{"compound": "SiTe4O4F20", "space_group": "I-4", "method": "HSE", "calculated energy gap [eV]": 6.04}
{"compound": "RuMgSi", "space_group": "P-62m", "method": "r²SCAN", "V/N [A^3/atom]": 14.5}
{"compound": "AlO₂H", "space_group": "R3m", "method": "r2SCAN+rVV10", "G [GPa]": 67, "Young's modulus of elasticity [GPa]": 172, "observed": "AlO2H (Pmn21): shear modulus 145.2 GPa (single crystal, Brillouin scattering)"}
{"compound": "AlLiRb₂As₂", "space_group": "Ibam", "method": "HSE06 with spin-orbit coupling", "HSE06+SOC band gap [eV]": 2.45, "E_inv (HSE06, negative for inverted bands) [eV]": 2.53}
{"compound": "CaLiAs (210)", "space_group": "Pnma", "method": "r2SCAN+rVV10", "VBM depth below vacuum [eV]": 4.29}
{"compound": "Sn₄Zr₅", "space_group": "P6₃/mcm", "method": "r²SCAN", "net magnetization [μ_B/atom]": 0.00}
{"compound": "Gd12Ga4O23", "space_group": "Pm", "system": "gap: HSE06, wavelength: 589, thickness: 500", "method": "r2SCAN with independent particles and HSE06's gap, at 589 nm", "refractive index n at 589 nm (below the direct band gap)": 2.09, "Δn at 589 nm (for hν < direct Eg)": 0.030}
{"compound": "Mg4Te3Se", "space_group": "R32", "method": "r2SCAN+rVV10", "formation energy [eV atom⁻¹]": -0.99}
{"compound": "TaTh₂BiO₈", "space_group": "I-42m", "method": "r²SCAN", "formation energy [eV atom⁻¹]": -3.22}
{"compound": "AlGaCuLiS₄", "space_group": "P222₁", "method": "r2SCAN+rVV10", "V/N [A^3/atom]": 18.8}
{"compound": "AlGaCuAgS₄", "space_group": "P222₁", "method": "r2SCAN+rVV10", "mass per unit volume [g cm⁻³]": 4.18, "energy relative to competing phases [meV atom⁻¹]": 27, "cohesive energy (E_coh) [eV atom⁻¹]": 4.08}
{"compound": "Zr₄Y₅N₈F₂", "space_group": "R-3m", "method": "r2SCAN+rVV10", "mass per unit volume [g cm⁻³]": 6.35, "cohesive energy (E_coh) [eV atom⁻¹]": 6.84, "density of states at the Fermi energy [per eV per atom]": 0.212}